Within r2SCAN, of the electrons alone, LuAgTe2 (space group P-42_1m) is found to have a refractive index of 3.125 and a birefringence of 0.132.

Within DFT-r2SCAN, Sn4Ir4Sr3 (space group I-43m) is found to have a calculated bandgap energy of 0.00 eV.

Within DFT-HSE06, Hf2O5CF2 (space group Amm2) is found to have a clamped-ion dielectric permittivity ε(∞) of 2.41, a minimum optical phonon frequency at q = 0 of 57 cm⁻¹ and a highest zone-centre vibrational frequency including the LO shift of 1758 cm⁻¹.

Y4AsS3 (space group I4/mmm) was studied in PBEsol with the coupling to phonons, where its electronic specific heat coefficient γ equals 10.78 mJ/(mol K²).

Within DFT-r2SCAN, K2CuAs (space group Cmcm) is found to have a clamped-ion dielectric permittivity ε(∞) of 5.99.

WTaTe (space group P4/nmm) was studied in r2SCAN+rVV10, where its formation enthalpy equals -0.06 eV atom⁻¹.

Within DFT-r2SCAN, ZnPdLi2 (space group Fm-3m) is found to have a formation enthalpy of -0.32 eV atom⁻¹.

Within Boltzmann equation in r2SCAN, LuCsO2 (space group P6_3/mmc) (temperature: 300) is found to have a r2SCAN direction-averaged lattice thermal conductivity κL at 300 K of 8 W m⁻¹ K⁻¹.

Within DFT-r2SCAN, CuCsS4 (space group C2/c) is found to have a D_calc of 3.26 g/cm3, an energy above the convex hull of competing phases of 11 meV atom⁻¹ and a crystal binding energy relative to isolated atoms of 3.26 eV atom⁻¹.

Sn2NaKBr6 (space group R3) was studied in r2SCAN+rVV10, where its formation enthalpy equals -1.22 eV atom⁻¹.

Sn2Pt2NiLi (space group Cmmm) was studied in DFT-r2SCAN, where its mean atomic volume equals 18.6 Å3/atom.

Within r2SCAN, of the electrons alone, at long wavelengths, germanium diarsenide (GeAs2) (space group Pnma) is found to have a refractive index of 3.950 and a birefringence of 0.568.

GaIr2Li (space group Fm-3m) was studied in DFT-r2SCAN, where its RMS Fermi velocity vF,rms equals 6.75 10⁵ m/s.

KMg2Cd2As3 (space group R-3m) was studied in DFT-PBEsol, where its D_calc equals 4.44 g/cm3.

WPbBa2O6 (space group R-3) was studied in DFT-r2SCAN, where its electron DOS mass equals 1.57 mₑ, its minimum directional electron effective mass equals 0.71 mₑ, its electron effective mass in the heaviest direction equals 0.72 mₑ, its CB to CB+1 separation ΔE at the CBM k-point equals 0.40 eV, its m*_DOS,h equals 1.03 mₑ and its hole effective mass in the lightest direction equals 0.45 mₑ.

Within DFT-r2SCAN, Ca2NdAlO5 (space group P4mm) (remark: 4f levels left out) is found to have a calculated bandgap energy of 3.28 eV.

Within r2SCAN, quasi-harmonic to first order, BeCu2SiS4 (space group I-42m) is found to have a c-axis CTE at 300 K (r2SCAN) of 15.0 ppm/°C.

Hg3Zr (space group Pm-3m) was studied in r2SCAN+rVV10, where its formation enthalpy equals -0.17 eV atom⁻¹.

Within optB86b-vdW, Zr2HIBr5 (space group Amm2) is found to have a mean atomic volume of 29.0 Å3/atom.

Within DFT-r2SCAN, Cu3Se2 (space group P-421m) is found to have a mean atomic volume of 17.4 Å3/atom. When it is measured, the volume is 17.54 Å³/atom (diffraction).

Pb3TlSe3F (space group P3m1) was studied in r2SCAN+rVV10, where its magnetic moment per atom equals 0.00 Bohr magnetons per atom.

NaTaB2O6 (space group R-3) (gap: G0W0, wavelength: 589, thickness: 500) was studied in r2SCAN with independent particles and G0W0's gap, where absorption reaches 1 per μm (remark: by direct transitions alone, 0.34 eV above the indirect gap), where its threshold energy hν for an absorption coefficient of 1 per micron equals 7.11 eV.

Within DFT-r2SCAN, AlGaCu (space group F-43m) (wavelength: 350, thickness: 10) is found to have a b* component in CIE L*a*b* color space of -24, a C*ab of 24, a fraction of incident solar radiation absorbed by a flat surface of 28 %, a visible light transmittance of a film 10 nm thick of 32 %, a hyperbolic window width ΔE of 0.00 eV and an absolute reflectance anisotropy between polarizations at 350 nm of 0 points.

Within DFT-r2SCAN, MoTeSe (space group Pnma) is found to have a magnetic moment per atom of 0.00 Bohr magnetons per atom.